Computed values

Formula, Space group, System, Theory, Remark, Result, experiment
CuAl2-type CrSb2(101) surface, -, film 6.5 angstroms in thickness, GGA-PBE, -, net spin moment 1.0 Bohr magnetons per atom, -
Ga4Al2P3SbAs2, Cm, -, MACE-MPA-0 (machine-learned potential), -, cell volume per atom 23 A^3/atom, -
Cu3Sn(0001) surface, P6_3/mmc, film 8.6 angstroms in thickness, GGA-PBE, -, mean nearest-neighbour (NN) spacing 2.641 Å; slab thickness between the outermost nuclei 6.839 Å; minimum interatomic distance 2.585 Å, -
O5Ta2(010) surface, Cmmm, film 19.5 angstroms in thickness, GGA-PBEsol, -, ionization potential (IP) 5.6 eV, -
2H-S2W, P6_3/mmc, "2D form, 3-layer", HSE06@PBE, -, EA 3.7 eV, "S2W (R3m): electron affinity 3.62 eV (film, 1 layer, inverse photoemission with UPS)"
NbS2Se2W, -, "neutral Se_S center (next to 1 Nb and 2 W) in a sheet, simulation box of 36 atoms", GGA-PBEsol, doubtful, vacuum work function 5.7 eV, -
Sn2Si3Ge5, C2, -, MACE-MPA-0 (machine-learned potential), -, enthalpy of formation 0.1 eV atom⁻¹, -
In4GaPAs4, Imm2, "(010) surface, 8.4 Å film", GGA-PBE, -, EA 4.0 eV, -
Ge3Si(11-20) surface, P3m1, 8.0 Å thick hydrogen-passivated film, revPBE, doubtful: it includes the strain energy of another functional's geometry, surface energy referenced to the bulk and molecular H2 0.183 J m⁻², -
TaW3S7Se, P3m1, "neutral S-on-W antisite (site 1 of 3), 36-atom cell, from the pure elements", PBE+D3(BJ), -, ΔE_f 5.4 eV, -
K2Y2S3O, Pm, -, MACE-MPA-0 (machine-learned potential), -, bulk modulus B_0 42 GPa, -
MgCd2Zn3O6, P31m, "(10-10) surface, 5.1 Å film", r²SCAN+D4, doubtful: it includes the strain energy of another functional's geometry, specific surface energy 1.1 J m⁻², -
C2WZr, -, "(11-20)-oriented film, ca. 9 Å thick, in the ordered crystal's own setting", GGA-PBEsol, -, unit-cell parameter a 5.363 Å; b-axis length 5.391 Å; mean nearest-neighbour (NN) spacing 2.133 Å; vertical distance between the top and bottom atoms 7.960 Å, -
HfO6Sr2Ti, P4/mmm, -, MACE-MPA-0 (machine-learned potential), -, cell volume per atom 13 A^3/atom, -
Co4Ge3Si, Im-3m, -, PET-OMat-S (machine-learned potential), -, bulk modulus B_0 159 GPa, -
Ba2SnTiO6, Fm-3m, "Ta substituting for Sn, 1 in 4", r²SCAN, doubtful, net spin magnetization integrated over the cell 0.332 μ_B; largest single-site spin moment (m_max) 0.090 μ_B, -
FePbPdSn3, C2, -, GGA-PBEsol, -, net spin moment 0.3 Bohr magnetons per atom, -
Mn2S3Zn(001) surface, Immm, film 21.4 angstroms in thickness, GGA-PBEsol, not the ground state, specific surface energy 0.8 J m⁻², -
Mg5O7Zn2, C2/m, "In_Zn center, site fraction 1/6", r²SCAN, -, substitutional energy 2.7 eV, -
Sb2SnTe4, R-3m, "2D form, 1 layer thick", rev-vdW-DF2, -, mean nearest-neighbour (NN) spacing 3.073 Å; vertical distance between the top and bottom atoms 11.16 Å; unit-cell parameter a 4.339 Å, -
Hg5Se2Te3(100) surface, C2, film 5.1 angstroms in thickness, revPBE, "doubtful: the cells may differ in a second way, such as a distortion that only some of them made, so their differences needn't come from the stated change", ionization potential (IP) 5.1 eV, -
HfSi6Ta2, C222, -, PET-OMAD-S (machine-learned potential), without LO-TO splitting, highest-frequency Γ mode without LO–TO splitting 385 cm^-1, -
ScTa2V, Pmm2, "Nb_Sc center, site fraction 1/8", r²SCAN, -, N(E) within ~0.4 eV of E_F 1.143 states/eV per atom; electron spin polarization in an energy window around E_F 1.45 %; net spin magnetization integrated over the cell 16.18 μ_B; largest single-site spin moment (m_max) 2.120 μ_B, -
Al2GaInN6Y2, P1, -, r²SCAN, -, computed largest E_g near the Fermi energy 2.719 eV; computed occupied-unoccupied gap 2.719 eV, -
Pb5S3Se2, R-3m, -, GGA-PBEsol, -, computed occupied-unoccupied gap 0.179 eV, -
As2S3, P-1, "2D form, 1 layer thick", LDA, -, computed smallest valence-to-conduction band gap at the same k-point 2.061 eV, "bulk As2S3 (phase not stated): smallest direct gap 2.8 eV (single crystal, absorption)"
AlAs2Ga, I-4m2, "Ge_As center (next to 2 Al and 2 Ga), site fraction 1/16", GGA-PBEsol, doubtful, substitutional energy 1.4 eV, -
AlN3Sc2(10-10) surface, P-3m1, film 8.1 angstroms in thickness, GGA-PBEsol, -, EA 3.2 eV, -
ScBiSb2Te6, -, sheet, HSE06, -, computed largest E_g near the Fermi energy 1.248 eV; computed occupied-unoccupied gap 1.248 eV, -
CaLuNa3Se4, P-43m, "neutral Na_Ca center, simulation box of 36 atoms", GGA-PBEsol, -, mean radial shift ⟨Δr⟩ of the defect's first neighbours (negative if inward) -0.007 Å; maximum displacement of a host atom from its unrelaxed position 0.135 Å, -
AgAsBiI(11-20) surface, R3m, film 8.3 angstroms in thickness, GGA-PBEsol, "doubtful: the cells may differ in a second way, such as a distortion that only some of them made, so their differences needn't come from the stated change", ionization potential (IP) 5.1 eV, -
AsGa3P2(11-20) surface, P3m1, film 7.8 angstroms in thickness, r²SCAN, doubtful: it includes the strain energy of another functional's geometry, specific surface energy 0.8 J m⁻², -